MnFe3B4 in C2/m, No. 12 | DFT-PBEsol | formation enthalpy -0.49 eV atom⁻¹
BaAu4Sn in F-43m | RPA@r2SCAN | formation enthalpy -0.36 eV atom⁻¹
Ti2FeCu9 in P4/mmm, No. 123 | DFT-PBEsol | formation enthalpy 0.15 eV atom⁻¹
K2In2IBr5 in P1 | DFT (LDA) | formation enthalpy -1.43 eV atom⁻¹
Hf4TlGaN2 in P-6m2 | DFT-PBEsol | formation enthalpy -1.18 eV atom⁻¹
PtCo2Cu2Al5 in C2/m, No. 12 | DFT-PBEsol | formation enthalpy -0.50 eV atom⁻¹
HfRhPb in Pnma, No. 62 | DFT-PBEsol | formation enthalpy -0.31 eV atom⁻¹
Ca2MoAgO6 in C2/m, No. 12 | DFT-r2SCAN | formation enthalpy -2.26 eV atom⁻¹
MnNi6Hg in P4/mmm | DFT (LDA) | formation enthalpy 0.07 eV atom⁻¹
C6H2I4 in P21/c, No. 14 | HSE06+D3(BJ) (remark: doubtful: it includes the strain energy of another functional's geometry) | formation enthalpy 0.10 eV atom⁻¹
HfZrAl4 in F-43m, No. 216 | DFT-PBEsol | formation enthalpy -0.50 eV atom⁻¹
Pd4CoIr7 in C2 | MACE-MPA-0 (machine-learned potential) | formation enthalpy 0.11 eV atom⁻¹
Nb3V3Fe2 in C2/m, No. 12 | PET-OMat-S (machine-learned potential) | formation enthalpy 0.02 eV atom⁻¹
Cu3Sn in I4/mmm, No. 139 | mBEEF | formation enthalpy 0.00 eV atom⁻¹ [expt.: Cu3Sn (ε): formation enthalpy -30 kJ/mol]
cesium triiodide (CsI3) in R-3m, No. 166 | DFT-HSE06 | formation enthalpy -0.97 eV atom⁻¹ [expt.: CsI3 (Pnma): formation enthalpy -361.9 kJ/mol, or -0.9377 eV/atom (298.15 K, National Bureau of Standards evaluation of measurements)]
Rb5CuBiAs in R3m, No. 160 | DFT-r2SCAN | formation enthalpy -0.41 eV atom⁻¹
C4H11NO2Te in Pmn21, No. 31 | rVV10 | formation enthalpy -0.25 eV atom⁻¹
NbIr in P2/m, No. 10 | DFT-r2SCAN | formation enthalpy -0.58 eV atom⁻¹
inverse Heusler Mn2CoAl | DFT-PBEsol (remark: doubtful) | formation enthalpy -0.27 eV atom⁻¹
La4CoBi2 in I4/mmm | BEEF-vdW | formation enthalpy -0.64 eV atom⁻¹
Zn5S2SeTe2 in Cm, No. 8 | DFT-HSE06 | formation enthalpy -0.76 eV atom⁻¹
Sc4RhCo2Ag in R-3m, No. 166 | r2SCAN+rVV10 (remark: doubtful: it includes the strain energy of another functional's geometry) | formation enthalpy -0.41 eV atom⁻¹
SrLaO4 in C2/m, No. 12, C2/m-ordered, unlike-pair fraction 54% | N12 (remark: doubtful: it includes the strain energy of another functional's geometry) | formation enthalpy -2.29 eV atom⁻¹
KCNSe in Pbcm, No. 57 | SevenNet-0 (machine-learned potential) | formation enthalpy -0.38 eV atom⁻¹
Y4CoPtPd in P2/m | GAM | formation enthalpy -0.29 eV atom⁻¹
ZrPt6Ag in Amm2, No. 38 | DFT-PBEsol | formation enthalpy -0.54 eV atom⁻¹
Cr2CdC in R3m | MACE-MPA-0 (machine-learned potential) | formation enthalpy 0.05 eV atom⁻¹
Mo2Mn3Al in Cmmm | RPA@PBEsol (remark: doubtful: it includes the strain energy of another functional's geometry) | formation enthalpy -0.10 eV atom⁻¹
Hf4Rh4Sb3As in P-43m, No. 215 | DFT-PBEsol | formation enthalpy -0.96 eV atom⁻¹
ZrNiAgSi2 in I-4m2, No. 119 | DFT-PBEsol | formation enthalpy -0.52 eV atom⁻¹
Ni5GeSi in P4/mmm, No. 123 | PET-OMat-S (machine-learned potential) | formation enthalpy -0.33 eV atom⁻¹
Pt5PdSe12 in C2/m, No. 12 | PET-MAD-S 1.6 (machine-learned potential) (remark: doubtful: it includes the strain energy of another functional's geometry) | formation enthalpy -0.43 eV atom⁻¹